DFT results

chalcopyrite magnesium silicon arsenide | r²SCAN, quasi-harmonic to first order | α_c (300 K, r²SCAN) -2.8 ×10⁻⁶ K⁻¹
BaGe7P12 (R-3, #148) | r²SCAN+rVV10, quasi-harmonic to first order | α_c (300 K, r²SCAN) 7.8 ×10⁻⁶ K⁻¹
ordered Sn0.75Si0.25O2 (Immm, #71) | r²SCAN, quasi-harmonic to first order | α_c (300 K, r²SCAN) 5.7 ×10⁻⁶ K⁻¹
As2CaO6 (P-31m, #162) | r²SCAN, quasi-harmonic to first order | α_c (300 K, r²SCAN) 8.1 ×10⁻⁶ K⁻¹
GeSc4Te4 (C2/m, #12) | r²SCAN+rVV10, quasi-harmonic to first order | α_c (300 K, r²SCAN) 12.6 ×10⁻⁶ K⁻¹
beta-gallia | r²SCAN, quasi-harmonic to first order | α_c (300 K, r²SCAN) 5.9 ×10⁻⁶ K⁻¹; vs experiment: linear thermal expansion coefficient = 4.24 10⁻⁶/K (along c, 295 K, powder X-ray diffraction)
rutile germanium oxide (P4_2/mnm, #136) | r²SCAN, quasi-harmonic to first order | α_c (300 K, r²SCAN) 2.2 ×10⁻⁶ K⁻¹; vs experiment: linear thermal expansion coefficient = 1.7 10⁻⁶/K (rutile, along c, 298 K)
NaLa2TaO6 (P21/c) | r²SCAN, quasi-harmonic to first order | α_c (300 K, r²SCAN) 16.8 ×10⁻⁶ K⁻¹